{"compound": "InCuSe2", "space_group": "#115", "method": "PBEsol", "bulk modulus [GPa]": 64, "expt.": "InCuSe2 (I-42d): bulk modulus = 72 GPa (X-ray diffraction in a diamond anvil cell)"}
{"compound": "TaVCSe2", "space_group": "#156", "method": "r2SCAN+rVV10", "volume [Å³ per atom]": 16}
{"compound": "chalcopyrite AlAgS2", "method": "r2SCAN", "lowest optical phonon at the zone centre (negative if imaginary) [cm⁻¹]": 37.02}
{"compound": "TaTi2SiC4", "space_group": "P3m1", "method": "r2SCAN", "density of states within about 0.2 eV of the Fermi level [states/eV per atom]": 0.331}
{"compound": "RhNiAl2", "space_group": "Cm", "method": "PBEsol", "density of states within about 0.2 eV of the Fermi level [states/eV per atom]": 0.403, "mean Fermi velocity [10⁵ m/s]": 4.695, "shear modulus (Hill average) [GPa]": 87.40, "Young's modulus (Hill average) [GPa]": 225.7, "Drude plasma energy (mean over directions) [eV]": 4.789, "resistivity times mean free path, ρλ (mean over directions) [10⁻¹⁶ Ω m²]": 12.29}
{"compound": "Cu3PTe4", "space_group": "P-43m", "method": "vdW-DF3-opt1", "volume [Å³ per atom]": 26}
{"compound": "Rb3ScAl2Sb3H3", "space_group": "R3", "method": "r2SCAN+D3(BJ)-ATM", "formation energy [eV per atom]": -0.5}
{"compound": "VLiF6", "space_group": "#12", "system": "-1.2% axial strain in the [001] direction", "method": "HSE06", "theoretical band gap [eV]": 4.9}
{"compound": "TlLi2PO4", "space_group": "#121", "system": "ε = -1.5% along [100], all other strain components zero", "method": "HSE06", "theoretical smallest direct gap [eV]": 4.506, "energy relative to the unstrained cell [meV/atom]": 0.811, "uniaxial stress, positive in tension [GPa]": -1.410}
{"compound": "CuMnSe2", "space_group": "#115", "method": "rVV10", "density of states within about 0.2 eV of the Fermi level [states/eV per atom]": 0.422, "mean Fermi velocity [10⁵ m/s]": 3.609, "spin polarisation near the Fermi level [%]": 99.01, "shear modulus (Hill average) [GPa]": 13.88, "Young's modulus (Hill average) [GPa]": 36.13, "elastic constant C11 [GPa]": 67.57}
{"compound": "Y3Pt2Ga", "space_group": "P4/mmm", "method": "r2SCAN", "lowest optical phonon at the zone centre (negative if imaginary) [cm⁻¹]": 46.36}
{"compound": "La2S2Te", "space_group": "#71", "method": "PET-OMAD-S (machine-learned potential)", "formation energy [eV per atom]": -1.8}
{"compound": "CuC4N2H4Cl2", "space_group": "#12", "system": "pressure: 6 GPa", "method": "vdW-DF2", "remark": "without LO-TO splitting", "highest zone-center phonon [cm⁻¹]": 3206}
{"compound": "CsCl-type RuSi", "system": "shear strain of +3.38% between the [110] and [001] directions", "method": "SCAN", "theoretical band gap [eV]": 0.0, "expt.": "unstrained RuSi (P213): band gap = 0.26 eV (electrical transport)"}
{"compound": "In2NAs", "space_group": "P3m1", "system": "+3% biaxial strain in the (10-10) plane, other dimensions held", "method": "PET-MAD-S 1.6 (machine-learned potential)", "energy relative to the unstrained cell [meV/atom]": 21.30, "mean in-plane stress, positive in tension [GPa]": 4.962}
{"compound": "AlAgTaTi", "space_group": "#47", "method": "PBEsol", "remark": "doubtful: it relaxed to a cell whose proportions differ from the given one's by over 8%", "lowest optical phonon at the zone centre (negative if imaginary) [cm⁻¹]": 119.2}
{"compound": "Ga3RuMn2", "space_group": "#123", "method": "r2SCAN+rVV10", "magnetic moment [μB per atom]": 1.2}
{"compound": "FeZrSr2O6", "space_group": "#225", "method": "PET-OMat-S (machine-learned potential)", "lowest optical phonon at the zone centre (negative if imaginary) [cm⁻¹]": -124.5}
{"compound": "Pd2NiMg", "space_group": "#123", "method": "PET-OMat-S (machine-learned potential)", "elastic constant C44 [GPa]": 89.22, "Poisson's ratio (Hill average)": 0.371, "longitudinal speed of sound in a polycrystal [km/s]": 4.550, "transverse speed of sound in a polycrystal [km/s]": 2.062, "elastic Debye temperature [K]": 285.1}
{"compound": "YCuW2O8", "space_group": "P-1", "method": "SOGGA", "volume [Å³ per atom]": 13, "expt.": "YCuW2O8 (P1): volume = 12.59 Å³/atom (diffraction)"}
{"compound": "AlVO4", "space_group": "Cmcm", "method": "PBEsol", "transverse speed of sound in a polycrystal [km/s]": 4.393, "elastic Debye temperature [K]": 656.6}
{"compound": "BiSrBaBr", "space_group": "#166", "method": "r2SCAN+D4", "electron effective mass [electron masses]": 0.23}
{"compound": "CoAg2Br4", "space_group": "#121", "method": "BEEF-vdW", "formation energy [eV per atom]": -0.5}
{"compound": "Mg4Ca2SSe5", "space_group": "#2", "method": "r2SCAN", "mean electronic relative permittivity": 5.458, "long-wavelength refractive index (mean over directions)": 2.336}
{"compound": "BaHfP2O8", "space_group": "P-3m1", "system": "-0.75% biaxial strain in the (0001) plane", "method": "r2SCAN", "static dielectric constant": 11}
{"compound": "Ag2ZnSiS2Se2", "space_group": "Fmm2", "system": "on the lattice of Ag2ZnGeS2Se2", "method": "HSE12", "theoretical smallest direct gap [eV]": 1.997}
{"compound": "RbHI2", "space_group": "#140", "method": "PBEsol", "static dielectric constant": 8}
{"compound": "Al2B3P4Sb", "space_group": "#160", "method": "r2SCAN+SOC", "hole mass (harmonic mean over directions) [m_e]": 0.328}
{"compound": "Be4CsP3", "space_group": "#123", "system": "-1% axial strain in the [100] direction", "method": "HSE06", "theoretical smallest direct gap [eV]": 1.527}
{"compound": "ScInRb2S4", "space_group": "#164", "method": "optB86b-vdW", "volume [Å³ per atom]": 25}
{"compound": "Zn2Pt3Ta", "space_group": "#123", "method": "r2SCAN", "density of states within about 0.2 eV of the Fermi level [states/eV per atom]": 0.344}
{"compound": "CuAuNi2", "space_group": "#65", "method": "LDA", "volume [Å³ per atom]": 12}